DFT results

formula; space group; functional; result; expt.
MgAgAs; #129; rMS-RPBEl; cell volume per atom 19.2 Å^3/atom; MgAgAs (F-43m): volume 20.25 Å³/atom (diffraction)
Ti3Fe; #71; MACE-MPA-0 (machine-learned potential); softest optical mode frequency at q = 0 (negative if unstable) 128.6 1/cm; -